DFT results

Th2N2Te (I4/mmm, no. 139) by HSE06 -> calculated band gap 2.35 eV
K2CdO2 (Pbcn) by HSE06 -> calculated band gap 2.73 eV
ordered Hg0.5Zn0.5Te0.75S0.25 (C2, no. 5) by r2SCAN+rVV10 -> shear modulus 19 GPa, Young's modulus 52 GPa
inverse spinel nickel gallate (Imma, no. 74) by Boltzmann equation in the hybrid HSE06 -> share of the lattice thermal conductivity that is tunnelling between modes at 300 K by the Boltzmann equation in HSE06 1.26 %, mean width of the phonons, as a share of their frequency, at 300 K by the Boltzmann equation in HSE06 1.11 %
Cu2GeSeS2 (Cc, no. 9) by r2SCAN -> calculated least direct gap 0.31 eV
ordered ZnTe0.5S0.5 (I-42d, no. 122), temperature: 300, bands: hse06, carriers: electrons, doping: 19 by AMSET without the carriers' screening of phonons (r2SCAN's bands fitted to HSE06's, with spin-orbit coupling) -> Seebeck coefficient with 10¹⁹ electrons per cm³ at 300 K by AMSET -97 μV/K, peak power factor with electrons at 300 K by AMSET 3.1 μW/(cm K²), peak power factor with electrons at 300 K by AMSET along the best axis 3.1 μW/(cm K²), ratio of the best axis's peak power factor with electrons at 300 K by AMSET to the worst axis's at that doping 1.0, peak figure of merit with electrons at 300 K for an assumed lattice 0.08
chalcopyrite BeSiAs2 (I-42d, no. 122) by r2SCANh -> volume 18.8 Å³/atom
IrIn5 (I4/mcm, no. 140) by r2SCAN -> shear modulus 28 GPa, Young's modulus 75 GPa
LiCuIn2Se4 (I-4, no. 82) by phonons at Γ and the response to a field (r2SCAN) -> static permittivity, as AMSET was given it 10.4, polar phonon's effective energy 26 meV
(100)-oriented Cd3Zr2O7 surface (Cmc21, no. 36) by r2SCAN -> surface energy 1.02 J/m2
Li2CuSb (F-43m), temperature: 300 by HSE06 -> lattice thermal conductivity in its best direction at 300 K by the Boltzmann equation in HSE06 3.56 W/(m K), mean lattice thermal conductivity with one isotope of each element at 300 K by the Boltzmann equation in HSE06 3.60 W/(m K), share of the heat-carrying phonons' scattering that is by four-phonon collisions at 300 K by the Boltzmann equation in HSE06 25.8 %, free path beyond which half of the heat is carried at 300 K by the Boltzmann equation in HSE06 9.9 nm, lattice thermal conductivity along a at 300 K by the Boltzmann equation in HSE06 3.56 W/(m K), lattice thermal conductivity along b at 300 K by the Boltzmann equation in HSE06 3.56 W/(m K)
CdInPS (R3m, no. 160) by r2SCAN -> density 4.71 g/cm³, energy above competing phases 12 meV/atom, cohesive energy 3.03 eV/atom
CsTbS2 (P63/mmc, no. 194) by HSE06 (remark: 4f levels left out) -> calculated least direct gap 3.73 eV
Sc2AgSi2 (P4/mbm, no. 127) by r2SCAN -> London penetration depth without defects in r2SCAN, with any correction for spin-orbit coupling 63 nm, coherence length without defects in r2SCAN, with any correction for spin-orbit coupling 1019 nm, product of λ and the phonons' mean square energy in r2SCAN, with any correction for spin-orbit coupling 299 meV², logarithmic mean energy of the phonons that couple in r2SCAN, with any correction for spin-orbit coupling 19.8 meV
InAlO3 (P63/mmc, no. 194) by HSEsol -> volume 10.6 Å³/atom
Ca2BiO4 (Pbam, no. 55) by r2SCAN, intrinsic part, bands filled at 300 K -> spin Hall conductivity in r2SCAN with the spin along its own flow 2 ħ/e S/cm, spin Hall conductivity in r2SCAN 7 ħ/e S/cm
Sm2Ga2Te (R-3m, no. 166) by rev-vdW-DF2 -> energy of formation -1.05 eV/atom
(110)-oriented Ba6Bi3O surface (Cmc21, no. 36) by r2SCAN+rVV10 -> surface energy 0.45 J/m2
D024 TiPd3 (P63/mmc), (20-21) surface by r2SCAN -> surface energy 1.99 J/m2
CuAu-type In0.5Ga0.5As by HSE06 with spin-orbit coupling where it matters, at 300 K -> density-of-states mass of the electrons in HSE06 0.04 mₑ
ZrNbO4F (P2221, no. 17) by r2SCAN, static, by perturbation theory -> largest static d for like polarisations 1.48 pm/V, powder-averaged static d 1.084 pm/V
Ni3O(OH)4 (Pnma), (001) surface by r2SCAN+U -> surface energy 0.38 J/m2
Cd2SeS (P3m1) by HSEsol, of the electrons alone, at long wavelengths -> birefringence 0.014, refractive index 2.382; vs experiment: Cd2SeS (alloy, P63mc): refractive index 2.35 (film, transmission)
BaAg2O2 (I41/amd, no. 141) by HSE06 -> highest vibration at Γ, without the longitudinal shift, in HSE06 517 cm⁻¹